## Al5SbAs4 (R3m)
PBEsol results
lowest ω_opt(Γ) (< 0 if imaginary): 42.31 cm-1

## Al5P4As (I-4, no. 82)
PET-OMat-S+D3(BJ) (machine-learned potential) results
lowest ω_opt(Γ) (< 0 if imaginary): 133.7 cm-1

## MnFe2CoNi8 (Pmm2, no. 25)
MEAM (force field) results
lowest ω_opt(Γ) (< 0 if imaginary): 101.8 cm-1

## TaW (Cmmm, no. 65)
PBE results
lowest ω_opt(Γ) (< 0 if imaginary): 137.5 cm-1

## Li3Bi (Fm-3m, no. 225), at the lattice parameters of Li3Zn
MACE-MPA-0 (machine-learned potential) results
lowest ω_opt(Γ) (< 0 if imaginary): 217.9 cm-1

## Li2PdIn (F-43m, no. 216), at the lattice parameters of Li2PdAl
vdW-DF2 results
lowest ω_opt(Γ) (< 0 if imaginary): 161.2 cm-1

## 1T-TaSe2, -1.5% equibiaxial strain in (0001)
rev-vdW-DF2 results
lowest ω_opt(Γ) (< 0 if imaginary): 152.9 cm-1

## CdScGaC2 (P-4m2, no. 115)
r2SCAN results
lowest ω_opt(Γ) (< 0 if imaginary): -103.4 cm-1

## Hf2ZrSn3N8 (P1, no. 1)
MACE-MPA-0 (machine-learned potential) results
lowest ω_opt(Γ) (< 0 if imaginary): 59.77 cm-1

## w-BN, -1.5% [0001] uniaxial strain
r2SCAN results
lowest ω_opt(Γ) (< 0 if imaginary): 489.0 cm-1
⟨ε∞⟩: 4.446
expt.: unstrained BN (F-43m): electronic permittivity 4.5

## TiAgAl (P3m1)
PBE results
remark: doubtful
lowest ω_opt(Γ) (< 0 if imaginary): 51.29 cm-1

## K2Sb2TiS6 (P-3, no. 147)
MACE-MPA-0 (machine-learned potential) results
lowest ω_opt(Γ) (< 0 if imaginary): 55.02 cm-1

## polar orthorhombic ZrO2, -0.5% equibiaxial strain in (001)
PBEsol results
lowest ω_opt(Γ) (< 0 if imaginary): 125.0 cm-1
⟨ε∞⟩: 5.524
isotropically averaged refractive index n(λ → ∞): 2.350
expt.: unstrained ZrO2 (phase not stated): electronic permittivity 4.8 (from refractive index squared), refractive index 2.2 (at 633 nm)

## InGaAl2O6 (Cm, no. 8)
SevenNet-l3i5 (machine-learned potential) results
lowest ω_opt(Γ) (< 0 if imaginary): 101.8 cm-1

## InGaAlP3 (P3m1, no. 156), -1.5% [1-100] uniaxial strain
PET-OMAD-S (machine-learned potential) results
lowest ω_opt(Γ) (< 0 if imaginary): 52.39 cm-1

## CoNiPbS4 (Cm, no. 8)
MACE-MPA-0 (machine-learned potential) results
lowest ω_opt(Γ) (< 0 if imaginary): 50.19 cm-1

## defect chalcopyrite CdGa2Te4
PBE results
lowest ω_opt(Γ) (< 0 if imaginary): 49.62 cm-1

## monoclinic NaOH (P21/m), +1.5% uniaxial strain along [010]
PET-OMAD-S (machine-learned potential) results
lowest ω_opt(Γ) (< 0 if imaginary): -165.9 cm-1

## trigonal Te (P3221)
r²SCAN+D3(BJ) results
lowest ω_opt(Γ) (< 0 if imaginary): 89.49 cm-1

## InScO3 (C2/m, no. 12), 10 GPa
PBEsol results
lowest ω_opt(Γ) (< 0 if imaginary): 55.08 cm-1
⟨ε∞⟩: 4.569
isotropically averaged refractive index n(λ → ∞): 2.138

## Ba2HfCrO6 (P4/mmm, no. 123)
SevenNet-l3i5 (machine-learned potential) results
lowest ω_opt(Γ) (< 0 if imaginary): -268.0 cm-1

## Al3P2As (Cc)
GFN1-xTB (tight binding) results
lowest ω_opt(Γ) (< 0 if imaginary): 72.50 cm-1

## SiGe (P3m1), -1.5% uniaxial strain along [1-100]
PET-OMAD-S (machine-learned potential) results
lowest ω_opt(Γ) (< 0 if imaginary): 59.26 cm-1

## CuPt-ordered GaAlAs2, +3.6% strain along the [0001] axis, no transverse cell relaxation
GFN1-xTB (tight binding) results
lowest ω_opt(Γ) (< 0 if imaginary): 49.82 cm-1

## NbP (I41md, no. 109), +1.5% equibiaxial strain in (100)
PBEsol results
lowest ω_opt(Γ) (< 0 if imaginary): 182.1 cm-1

## HfZrSe4 (P-3m1, no. 164)
PBE+D3(BJ) results
lowest ω_opt(Γ) (< 0 if imaginary): 26.67 cm-1

## Sc3Ga3WO12 (R3, no. 146)
PET-MAD-S 1.6+D3(BJ) (machine-learned potential) results
lowest ω_opt(Γ) (< 0 if imaginary): 103.3 cm-1

## Cd2STe (P3m1, no. 156)
LDA results
lowest ω_opt(Γ) (< 0 if imaginary): 30.43 cm-1

## Cs2NaPb3I9 (P-3m1, no. 164)
PET-OMAD-S (machine-learned potential) results
lowest ω_opt(Γ) (< 0 if imaginary): -70.61 cm-1

## MgZnO2 (R3m, no. 160)
r²SCAN+D3(BJ)-ATM results
lowest ω_opt(Γ) (< 0 if imaginary): 120.0 cm-1
⟨ε∞⟩: 3.468
isotropically averaged refractive index n(λ → ∞): 1.862
birefringence n∥ − n⊥ relative to the optic axis: -0.031

## CdS (P63mc, no. 186), at the lattice parameters of CdSe
PBE+D3 results
lowest ω_opt(Γ) (< 0 if imaginary): 48.21 cm-1

## TiTa (Cmmm), +3% biaxial strain in the (001) plane, other dimensions held
PBEsol results
lowest ω_opt(Γ) (< 0 if imaginary): -64.55 cm-1